{"compound": "brookite titanium(IV) oxide", "system": "uniaxially strained by -0.75% along [100]", "experiment": "unstrained TiO2 (Pbca): volume 10.72 Å³/atom (diffraction)", "method": "DFT (PBEsol)", "volume [Å³ per atom]": 10.6}
{"compound": "stannite Cu2ZnSiTe4", "space_group": "I-42m", "system": "+1.5% biaxial strain in the (110) plane", "method": "DFT (PBEsol)", "volume [Å³ per atom]": 26.4}